First-principles data

hybrid DFT (HSE06) predicts that baddeleyite-type hafnium(IV) oxide (+4.5% shear strain between [010] and [001]) has a theoretical minimum direct energy gap of 5.798 eV, a directionally averaged hole effective mass (harmonic mean) of 2.515 m₀, a strain energy of 7.589 meV per atom and a τ of 4.699 GPa. As measured, unstrained HfO2 (monoclinic, P21/c) has a smallest direct gap of 5.61 eV (powder, 300 K, diffuse reflectance).
CAM-B3LYP predicts that As2SSe2 (space group C2/m) (at 0.5 GPa) has a theoretical minimum direct energy gap of 3.897 eV.
DFT (LDA) predicts that C10H4N2S2 (space group P-1) has a theoretical minimum direct energy gap of 2.066 eV.
DFT (r2SCAN) predicts that C4H6N6O3 (space group #15) has a theoretical minimum direct energy gap of 2.441 eV.
DFT (r2SCAN) predicts that B1 Ga3 P4 (space group #121) (at 12 GPa) has a theoretical minimum direct energy gap of 1.310 eV.
hybrid DFT (HSE06) predicts that Hf1 Se6 Sn1 Zr1 (space group #156) has a theoretical minimum direct energy gap of 1.666 eV.
r²SCAN0 gives Cd1 Mg1 S2 (space group #123) (at 12 GPa) a theoretical minimum direct energy gap of 4.014 eV.
WC gives MgZn3S2Se2 (space group Fmm2) a theoretical minimum direct energy gap of 1.662 eV.